Simulation summary

At the r2SCAN+D3(BJ) level, dimorphite (tetraarsenic trisulfide) (under 0.5 GPa) shows a V/N of 25 Å^3/atom. In experiments on As4S3 (Pnma) at ambient pressure, the volume is 26.08 Å³/atom (diffraction).

At the MACE-MPA-0 (machine-learned potential) level, NiCoRuSi6 (space group Imm2) (under 6 GPa) shows a V/N of 13 Å^3/atom.

At the r2SCAN meta-GGA level, 6H-zinc sulphide (space group P6_3mc) (uniaxial [11-20] strain of -1.5%) shows a V/N of 19 Å^3/atom. Measurements on unstrained ZnS (4-layer polytype, P63mc) find a volume of 19.81 Å³/atom (diffraction).

According to GGA-PBEsol, NiVAs (space group Pnma) (uniaxial [100] strain of +2%) has a V/N of 13 Å^3/atom.

According to r2SCAN meta-GGA, MnTiO4 (space group P2_1/c) ((001) biaxial strain, ε = +1%) has a V/N of 10 Å^3/atom.

At the PET-OMat-S (machine-learned potential) level, Zr2Ta3NbN2 (space group P4mm) shows a V/N of 16 Å^3/atom.

At the r2SCAN meta-GGA level, In4Fe3 (space group C2/m) shows a V/N of 19 Å^3/atom.

According to SevenNet-0 (machine-learned potential), MgPd2Y3 (space group P4/mmm) has a V/N of 24 Å^3/atom.

According to DFT-LDA, PdPt2Fe3 (space group P4/mmm) (ferromagnetic alignment) has a V/N of 13 Å^3/atom.

According to r2SCAN-L, AlWO4 (space group Cmmm) ((001) biaxial strain, ε = +1.5%) has a V/N of 10 Å^3/atom. As measured, unstrained AlWO4 (C2/m) has a volume of 9.78 Å³/atom (diffraction).

At the Stillinger-Weber (force field) level, ZnCdHg3S2Te3 (space group Pm) (+0.5% biaxial strain in the (001) plane) shows a V/N of 29 Å^3/atom.

According to r2SCAN meta-GGA, beta-digallium triselenide (uniaxial [010] strain of +1%) has a V/N of 25 Å^3/atom. When unstrained Ga2Se3 (Cc) is measured, the volume is 24.56 Å³/atom (diffraction).

According to TPSS, BiGaS4 (space group Cmmm) has a V/N of 23 Å^3/atom.

According to optB86b-vdW, Mn3MoHf2 (space group R-3m) has a V/N of 15 Å^3/atom.

At the HSE06 hybrid DFT level, ordered Mg0.2Cd0.8S0.8Te0.2 (space group R3m) (uniaxial [0001] strain of -1.2%) shows a V/N of 27 Å^3/atom.

According to GGA-PBEsol, AlFe2Sc2 (space group Immm) has a V/N of 16 Å^3/atom.

According to SG4, CuRu2Ti3 (space group P4/mmm) (uniaxial [001] strain of +2.4%) has a V/N of 14 Å^3/atom.

At the r2SCAN+rVV10 level, In2Cu2NiPdZr2 (space group P-4m2) shows a V/N of 16 Å^3/atom.

According to r2SCAN+D3(BJ), C14H9I (space group Pnma) (under 6 GPa) has a V/N of 9 Å^3/atom. Measurements on C14H9I (Pnma) at ambient pressure find a volume of 11.48 Å³/atom (293 K, diffraction).

According to GGA-PBEsol, Mn2Co4SiGe (space group P4/mmm) (+2% biaxial strain in the (001) plane) has a V/N of 11 Å^3/atom.

According to rev-vdW-DF2, Nb2PtS6 (space group P-1) (Cm ordering) has a V/N of 19 Å^3/atom.

According to DFT-LDA, ordered Zr0.5Ti0.5Se2 (space group P2/m) ((001) biaxial strain, ε = -1%) has a V/N of 22 Å^3/atom. Experimentally, unstrained Zr0.5Ti0.5Se2 (P2/m) has a volume of 23.13 Å³/atom (diffraction).

At the HSE06 hybrid DFT level, Au4TaMg3 (space group P4/mmm) shows a V/N of 17 Å^3/atom.

According to PET-OMAD-S (machine-learned potential), In2Hf2C (space group R-3m) has a V/N of 19 Å^3/atom.